Calculated properties

monoclinic ZnPbSeTe (space group Cc) by PET-OMAD-S (machine-learned potential) => frequency of the lowest Γ-point optical mode (negative values denote imaginary frequencies) 33.33 cm^-1
cubic AgTi (space group Pm3̄m) by RPA@PBEsol (remark: doubtful: it includes the strain energy of another functional's geometry) => formation energy from the elements 0.13 eV atom⁻¹; vs expt.: AgTi (P4/nmm): formation enthalpy = -3.199 kJ/mol (powder, direct synthesis calorimetry)
r-BN, [11̄00]–[112̄0] shear strain: +3% by DD-RSH-CAM => theoretical direct gap E_g,dir 7.498 eV; vs expt.: BN (hexagonal (layered), P63/mmc): smallest direct gap = 6.42 eV (film, 300 K, photocurrent excitation spectroscopy)
InAlAsSb (space group P4/mmm) by optB88-vdW => cell volume per atom 24.7 Å³ per atom
tetragonal MnCdSi (space group P4/nmm), in the MgMnSi lattice by GGA-PBEsol => bulk modulus K 123 GPa
cubic CdBaNaSb (space group P4̄3m) by r²SCAN => energy relative to the ordered F4̄3m structure 112.0 meV/atom
Ti6Al3C2N (space group P6322) by r²SCAN => length of lattice vector a 5.264 Å, lattice constant c 13.61 Å, ρ_calc 4.131 g/cc, avg. NN distance r_NN 2.280 Å, minimum first-shell coordination distance d_min of Al 2.852 Å, first-shell Al bond distance (max.) 3.041 Å
trigonal Bi₄Ag₂Mg₂Sr₃ (space group P3̄m1), biaxially strained by +2.4% in the (0001) plane, cell otherwise fixed by vdW-DF2 => theoretical energy band gap 0.00 eV
tetragonal Mo₇Ta (space group P4/mmm), uniaxial strain ε = -0.8% along [110] by GGA-PBEsol => cell volume per atom 15.5 Å³ per atom
monoclinic Ni₃Pt₄Mn₂Fe₃ (space group P2/m) by GGA-PBEsol (remark: not the ground state) => ρ_calc 13.49 g/cc, avg. NN distance r_NN 2.563 Å, length of lattice vector a 5.211 Å, cell parameter along the b axis 3.712 Å, lattice constant c 8.233 Å, conventional unit-cell parameter β 107.5 °
hexagonal Zr₅HfS₆ (space group P6̄2m) by SevenNet-0 (machine-learned potential) => formation energy from the elements -1.10 eV atom⁻¹
Ga7AlP2Sb6 (space group R3m) by PET-MAD-S 1.6 (machine-learned potential) => isotropic shear modulus μ (Hill approximation) 33.05 GPa, VRH-averaged elastic modulus E 82.52 GPa, single-crystal elastic constant C11 101.3 GPa, single-crystal elastic constant C12 33.43 GPa, single-crystal elastic constant C13 26.26 GPa, single-crystal elastic constant C33 117.8 GPa